Simulation summary

DFT (r2SCAN) predicts that Sc2GaN3 in P-3m1 has a density of 5.22 g/cm³, an energy above competing phases of 186 meV/atom and a cohesive energy of 5.70 eV/atom. hybrid DFT (HSE06) predicts that In2Se3 in R3m has a calculated band gap of 1.34 eV. When it is measured, the band gap is 1.25 eV (alpha (3R), rhombohedral layered, 300 K, scanning tunnelling spectroscopy). hybrid DFT (HSE06) gives Cu3NbS4 in I-4 a calculated band gap of 2.14 eV. r2SCAN+rVV10 predicts that B2O3 in C2 has a net magnetic moment of 0.00 μB per atom. DFT (r2SCAN) predicts that the (331) face of pyrochlore Gd2Hf2O7 has a surface energy of 1.33 J/m². r2SCAN+rVV10 predicts that CrSeAt in Pmmn (remark: the magnetic order is undecided) has a largest atomic moment of 2.96 μB, a magnetisation of 0.41 T and a lead of parallel spins over the best other order of 1 meV per magnetic atom. r2SCAN+rVV10 predicts that NiPtTaTe2 in Pnma has a bulk modulus of 52 GPa. r2SCAN+U gives Y2NiSiO6 in I41/acd a formation energy of -3.16 eV per atom. hybrid DFT (HSE06) predicts that SrBC2 in P2_1/c has a calculated least direct gap of 1.55 eV. DFT (r2SCAN) predicts that Fe3Co2Rh3 in Cmmm has a net magnetic moment of 1.97 μB per atom. r2SCAN+rVV10 gives Fr2KSb in F-43m a calculated least direct gap of 1.14 eV. r2SCAN+U predicts that Cu2OCl2 in Fddd has a lead of parallel spins over the best other order of -15 meV per magnetic atom. DFT (r2SCAN) gives Na4RuO4 in I4/m a density of 3.48 g/cm³ and a cohesive energy of 3.79 eV/atom. r2SCAN+U gives LiNi3(PO4)2 in P-1 a density of 4.74 g/cm³. DFT (r2SCAN) predicts that gamma′-V2O5 has a net magnetic moment of 0.00 μB per atom. r2SCAN+rVV10 predicts that Sc3InSe4 in P2/m has a volume of 22.9 Å³ per atom. DFT (r2SCAN) predicts that ScIr2 in P6_3/mmc has a density of 14.33 g/cm³, an energy above competing phases of 29 meV/atom, a cohesive energy of 6.91 eV/atom and a states at Fermi level of 0.47 per eV per atom. r2SCAN+U gives BeMnO2 in P3121 a volume of 9.3 Å³ per atom. DFT (r2SCAN) gives Li2Fe2Ru2O9 in Pbcn a shear modulus of 76 GPa and a Young's modulus of 198 GPa. hybrid DFT (HSE06) predicts that Ti3Pt4Sb4 in I-42m has a calculated band gap of 1.43 eV. DFT (r2SCAN) gives Ga2O3 in C2/c a density of 5.94 g/cm³ and a cohesive energy of 4.92 eV/atom. When Ga2O3 (C2/m) is measured, the cohesive energy is 4.94 eV per atom (heats of formation). When Ga2O3 (alpha, R-3c) is measured, the density is 6.44 g/cm³. DFT (r2SCAN) predicts that the (101) face of SrCuN in P4_2/mmc has a work function of 2.89 eV. DFT (r2SCAN) predicts that AgTeOF5 in P-1 has a formation energy of -1.75 eV per atom. r2SCAN+U gives gamma-MnO(OH) a formation energy of -1.69 eV per atom. Experiment gives it a formation enthalpy of -577 kJ/mol, or -1.5 eV/atom (monoclinic, 298 K).